NaYbNiWO6 (P21): calculated and measured properties

### Volume
| source | value | notes |
|---|---|---|
| r²SCAN+U | 11.18 Å³/atom | calculated |
| experiment | 11.19 Å³/atom | 300 K, diffraction |